{"compound": "HfTiSb", "space_group": "I4/mmm, No. 139", "method": "HSE06", "volume [Å³ per atom]": 21}
{"compound": "ZnBe3Se4", "space_group": "P-43m, No. 215", "system": "+1% biaxial strain in the (110) plane", "method": "PET-MAD-S 1.6 (machine-learned potential)", "volume [Å³ per atom]": 19}
{"compound": "tantalum pentoxide", "space_group": "C2/m, No. 12", "system": "-2% biaxial strain in the (100) plane", "method": "HSE06", "calculated energy band gap [eV]": 4.2, "experiment": "unstrained Ta2O5 (phase not stated): band gap 4.0 eV"}
{"compound": "AuLa2LiO2Se2", "space_group": "P-4m2, No. 115", "method": "vdW-DF-C09", "frequency of the lowest Γ-point optical mode (negative values denote imaginary frequencies) [cm-1]": 39.47}
{"compound": "ZnMnSe2", "space_group": "P-4m2, No. 115", "method": "r2SCAN+rVV10", "E_f [eV atom⁻¹]": -0.7}
{"compound": "NbTa2C2N", "space_group": "Cm, No. 8", "method": "OFR2", "remark": "doubtful: it includes the strain energy of another functional's geometry", "E_f [eV atom⁻¹]": -0.7}
{"compound": "ordered Hf0.75Ti0.25Ir", "space_group": "Imm2, No. 44", "system": "-1% biaxial strain in the (100) plane", "method": "r²SCAN", "frequency of the lowest Γ-point optical mode (negative values denote imaginary frequencies) [cm-1]": 55.82}
{"compound": "Ge3Ga3Sb3SeS2", "space_group": "P31m, No. 157", "method": "r2SCAN+D3(BJ)-ATM", "calculated energy band gap [eV]": 0.7}
{"compound": "MgAgBr3", "space_group": "R-3", "method": "PET-MAD-S 1.6 (machine-learned potential)", "C44 [GPa]": 2.36, "VRH Poisson's ratio": 0.320}
{"compound": "scandium vanadate", "space_group": "P2/c, No. 13", "system": "at 12 GPa", "method": "HSEsol", "calculated smallest direct gap [eV]": 3.621, "experiment": "ScVO4 (I41/amd) at ambient pressure: optical gap 3.49 eV (77 K, lowest band of the luminescence excitation spectrum)"}
{"compound": "Mo5NbTi2", "space_group": "C2/m, No. 12", "method": "r²SCAN", "unit-cell edge length a [angstrom]": 6.334, "unit-cell parameter b [angstrom]": 8.805, "unit cell dimension c [angstrom]": 5.502, "density [g/cm³]": 8.710, "mean nearest-neighbour distance [angstrom]": 2.712, "conventional-cell β [°]": 123.9}
{"compound": "VSe2", "space_group": "R3m", "system": "at 4 GPa", "method": "r2SCAN+D3(BJ)", "remark": "without LO-TO splitting", "highest optical phonon frequency at Γ [cm-1]": 364}
{"compound": "ZrTiS6", "space_group": "Pm", "system": "+3.6% shear strain between [010] and [001]", "method": "rVV10", "frequency of the lowest Γ-point optical mode (negative values denote imaginary frequencies) [cm-1]": 44.89}
{"compound": "Zn4Ni2Y", "space_group": "I4/mmm, No. 139", "method": "r2SCAN+rVV10", "E_f [eV atom⁻¹]": -0.3}
{"compound": "CaCd2C3N6", "space_group": "C2/m", "method": "LDA", "E_f [eV atom⁻¹]": -0.4}
{"compound": "Zn3CaO4", "space_group": "R-3m, No. 166", "method": "PBEsol", "polarization-averaged long-wavelength refractive index": 2.236}
{"compound": "LiHBrI", "space_group": "Pm", "method": "PBEsol", "remark": "without LO-TO splitting", "highest optical phonon frequency at Γ [cm-1]": 1566}
{"compound": "Rh2SrP2", "space_group": "P3221, No. 154", "method": "PBEsol+U", "volume [Å³ per atom]": 18}
{"compound": "NbAlSn2O6", "space_group": "Pmm2, No. 25", "method": "PBEsol", "remark": "doubtful: it relaxed to a cell whose proportions differ from the given one's by over 8%; without LO-TO splitting", "highest optical phonon frequency at Γ [cm-1]": 718}
{"compound": "WN", "space_group": "Pm-3m", "system": "-2% biaxial strain in the (001) plane", "method": "LDA", "calculated energy band gap [eV]": 0.0}
{"compound": "IrSnSe4", "space_group": "C2/m", "system": "-1.6% biaxial strain in the (100) plane", "method": "rVV10", "frequency of the lowest Γ-point optical mode (negative values denote imaginary frequencies) [cm-1]": 56.19}
{"compound": "Pt8Ti", "space_group": "I4/mmm, No. 139", "method": "r2SCAN-L", "volume [Å³ per atom]": 16, "experiment": "volume 14.96 Å³/atom (diffraction)"}
{"compound": "HgZn2SeTe2", "space_group": "Cm, No. 8", "method": "Stillinger-Weber (force field)", "volume [Å³ per atom]": 28}
{"compound": "B-vanadium pentoxide", "system": "+1.5% shear strain between [001] and [010]", "method": "r²SCAN", "remark": "without LO-TO splitting", "highest optical phonon frequency at Γ [cm-1]": 968, "experiment": "unstrained V2O5 (Pmmn): highest zone-centre phonon 992 cm⁻¹ (Raman spectroscopy)"}